First-principles data

We ran DFT (r2SCAN) on FrRb2NbTe4 in I-42m and found that its average volume per atom is 46.4 A^3/atom.
When Ga7AlAs2Sb6 in Pm (+1.6% (001) biaxial strain) is calculated with DFT (r2SCAN), the average volume per atom is 27.8 A^3/atom.
We ran hybrid DFT (HSE06) on wurtzite InAs and found that its average volume per atom is 28.4 A^3/atom. Experiment gives InAs (F-43m) a volume of 27.79 Å³/atom (diffraction).
When Ga7P3AsSb3 in Imm2 is calculated with DFT (PBEsol), the average volume per atom is 19.6 A^3/atom.
When Sc2Pb in P4/nmm is calculated with DFT (r2SCAN), the average volume per atom is 24.5 A^3/atom.
When Ti3VS3Se5 in P3m1 (-1.5% uniaxial strain along [1-100]) is calculated with rev-vdW-DF2, the average volume per atom is 20.1 A^3/atom.
We ran DFT (PBEsol) on Ni5CuGa4 in P4/mmm (-0.8% biaxial strain in the (001) plane) and found that its average volume per atom is 11.6 A^3/atom.
When LuSeO3F in P-1 (-0.5% biaxial strain in the (001) plane) is calculated with DFT (r2SCAN), the average volume per atom is 15.4 A^3/atom.